DFT results

compound	space group	functional	atomic volume [Å³/atom]	measured
C4H8Br4Si	P-421c, no. 114	r²SCAN+rVV10	15	volume 15.38 Å³/atom (diffraction)